Simulation summary

Task: estimate the HSE result for ordered Cd0.25Zn0.75S [I-42m].
Answer: computed least direct gap 2.99 eV and computed band gap with spin-orbit coupling 2.97 eV
Experiment gives Cd0.25Zn0.75S (alloy, P63mc) a band gap of 3.2 eV (film, optical absorption).

Q: What does HSE06+D3 give for TlBi4In6AlS18 [Pm]?
A: The computed least direct gap is 2.29 eV, the density is 5.85 g/cm³ and the energy above competing phases is 27 meV/atom.

Task: estimate the HSE result for Sr2Sc2O5 [Ima2].
Answer: computed least direct gap 4.71 eV

Q: What does HSE give for Cu2ThSe3 [Cmcm]?
A: The computed least direct gap is 1.07 eV and the computed band gap with spin-orbit coupling is 0.82 eV.

Q: What does HSE give for 2H-GaP?
A: The computed least direct gap is 2.17 eV.
In the lab, GaP (P63mc) shows a band gap of 2.19 eV (nanostructure, film, 10 K, photoluminescence excitation).

Task: estimate the HSE result for Ba2PbCeO6 [P21/c].
Answer: computed least direct gap 3.70 eV

Q: What does HSE give for Rb2GeBr4 [Pnma]?
A: The computed least direct gap is 4.16 eV and the computed band gap with spin-orbit coupling is 4.11 eV.

Q: What does r²SCAN give for ScP2O2N3 [P2_1/c]?
A: The computed least direct gap is 3.54 eV.

Task: estimate the HSE result for TiWFe4BeSi [I4_1md].
Answer: computed least direct gap 1.09 eV and computed band gap with spin-orbit coupling 1.00 eV

Q: What does HSE give for AgCuReCl6 [P21]?
A: The computed least direct gap is 2.34 eV and the computed band gap with spin-orbit coupling is 2.16 eV.

Task: estimate the HSE result for LiGaGeO4 [R3].
Answer: computed least direct gap 5.17 eV and computed band gap with spin-orbit coupling 5.17 eV

Q: What does HSE give for ScGaHfSe4 [P21/m]?
A: The computed least direct gap is 0.64 eV and the computed band gap with spin-orbit coupling is 0.61 eV.